## Hf1 Nb1 O4 (I-4m2, No. 119), at p = 16 GPa
SCAN results
average DOS within approximately ±0.2 eV of the Fermi level: 0.558 states/eV per atom

## As1 Ba1 Cs1 (P4/nmm, No. 129)
PET-OMat-S+D3(BJ) (machine-learned potential) results
formation energy per atom: -0.73 eV atom⁻¹

## LaInSi (Pmmm)
PET-MAD-S 1.6 (machine-learned potential) results
formation energy per atom: -0.61 eV atom⁻¹

## Mo1 Zr7 (P4/mmm, No. 123), at the lattice parameters of Ta7Mo
PBEsol results
remark: doubtful
room-temperature resistivity: 48.9 μΩ-cm

## Co1 Ni1 Ta1 (P6_3/mmc, No. 194)
PBEsol results
bulk modulus B: 246 GPa

## Mg1 Mn1 Pt2 (Cmmm, No. 65)
LDA results
average DOS within approximately ±0.4 eV of the Fermi level: 0.442 states/eV per atom
spin polarization near the Fermi level: -7.31 %
max. atomic spin moment ms: 3.677 μ_B

## Cr1 F6 In1 Sn1 (P3, No. 143)
TM results
electron band mass: 1.17 m₀

## Ag4 S4 Ti1 (I-42m, No. 121)
PET-OMAD-S+D3(BJ) (machine-learned potential) results
remark: without LO-TO splitting
top zone-centre optical mode: 406 cm⁻¹

## RbScTe2 (R-3m), -0.5% uniaxial strain along [1-100]
PBEsol results
mean atomic volume: 32.7 Å³/atom

## Au3 Pt1 (Pm-3m, No. 221), at the lattice parameters of PtPd3
HSE06 results
calculated electronic band gap: 0.00 eV

## Pt
MEAM (force field) results
mean atomic volume: 15.0 Å³/atom
lab value: volume = 15.08 Å³/atom (diffraction)

## Hf1 Na1 S2 (R-3m, No. 166)
LDA results
average DOS within approximately ±0.2 eV of the Fermi level: 0.348 states/eV per atom
average Fermi velocity: 5.869 10⁵ m/s

## Al1 As2 B1 (Pmn2_1, No. 31)
PBEsol results
formation energy per atom: -0.05 eV atom⁻¹

## Al1 Ba2 Cu1 (R3m, No. 160)
LDA results
formation energy per atom: -0.09 eV atom⁻¹

## Ba2 Cl1 N2 (C2/c, No. 15)
PET-OMAD-S (machine-learned potential) results
formation energy per atom: -1.31 eV atom⁻¹

## Ag1 Ba2 Co1 N1 (P4/mmm, No. 123)
HISS results
mean atomic volume: 23.6 Å³/atom

## LaTiSiGe2 (I-4m2)
r²SCAN results
formation energy per atom: -0.54 eV atom⁻¹

## Ga1 Hf1 Sc1 Zn1 (P4mm, No. 99)
LDA results
calculated electronic band gap: 0.00 eV

## Au1 Ba2 Cu1 O4 (P4/mmm, No. 123), (100) plane strained biaxially by -3%, remaining dimensions unchanged
PBEsol+DMFT results
highest long-lived on-site d-electron moment in the paramagnetic (PM) phase: 0.089 μ_B
largest instantaneous d-electron local moment: 0.743 μ_B
quasiparticle mass renormalization: 1.026

## Co1 Ni1 O2 (R-3m, No. 166), (0001) plane strained biaxially by +3.6%, remaining dimensions unchanged
r²SCAN results
average nearest-neighbor distance ⟨dNN⟩: 1.853 Å
shortest bond length from O to its first coordination sphere: 1.828 Å
longest O–neighbour distance in the first coordination sphere: 1.927 Å

## In1 Na1 S2 (P3m1, No. 156)
AM05 results
remark: without LO-TO splitting
top zone-centre optical mode: 296 cm⁻¹
lab value: In1 Na1 S2 (rhombohedral layered, R-3m): highest zone-centre phonon = 293 cm⁻¹ (film, 300 K, Raman)

## Ge1 Ir1 Ta1 (F-43m, No. 216), (110) biaxial strain, ε = +2%
r²SCAN results
softest optical mode frequency at q = 0 (negative if unstable): 168.5 cm⁻¹
average high-frequency dielectric constant: 16.81
static refractive index n(0) averaged over directions: 4.100

## Al1 In4 N2 Sb3 (R3m, No. 160)
HSE12s results
remark: doubtful
average DOS within approximately ±0.2 eV of the Fermi level: 0.148 states/eV per atom

## Al1 Ir2 Mn1 (P4/mmm, No. 123)
BLYP results
average DOS within approximately ±0.2 eV of the Fermi level: 0.649 states/eV per atom
average Fermi velocity: 2.885 10⁵ m/s
spin polarization near the Fermi level: 84.30 %
max. atomic spin moment ms: 3.597 μ_B

## F4 Zr1 (Fddd, No. 70), at the lattice parameters of PtF4
PBEsol results
static dielectric constant ε0: 13.0

## N3 Sc1 Zr2 (C2/m, No. 12)
HSE06 results
mean atomic volume: 11.7 Å³/atom

## CaO2 (C2/c), -3% biaxial strain in the (001) plane
PBEsol results
softest optical mode frequency at q = 0 (negative if unstable): 171.6 cm⁻¹
lattice thermal conductivity at room temperature, averaged over x, y and z: 15.27 W m⁻¹ K⁻¹
isotropic average of the lattice thermal conductivity tensor at room temperature in the absence of isotopic disorder: 15.48 W m⁻¹ K⁻¹

## As1 Ga4 N3 (P3m1, No. 156), uniaxial strain ε = -1.5% along [1-100]
PBEsol results
mean atomic volume: 13.7 Å³/atom

## Mn3Co (Pm-3m)
LDA results
remark: doubtful
mean atomic volume: 9.9 Å³/atom

## Cl2 O2 S1 (Fdd2, No. 43), at p = 6 GPa
r2SCAN+D3(BJ) results
mean atomic volume: 16.5 Å³/atom

## Cs1 S2 Y1 (R-3m, No. 166)
PBEsol results
mass density: 4.247 g/cm3
average nearest-neighbor distance ⟨dNN⟩: 2.917 Å
lattice parameter a: 4.036 Å
cell length c: 23.78 Å
⟨dNN⟩ (Y site, 6-fold coordination): 2.748 Å

## Rb2AuCuSe2 (C2/m)
HSE06 results
remark: doubtful: it includes the strain energy of another functional's geometry
formation energy per atom: -0.85 eV atom⁻¹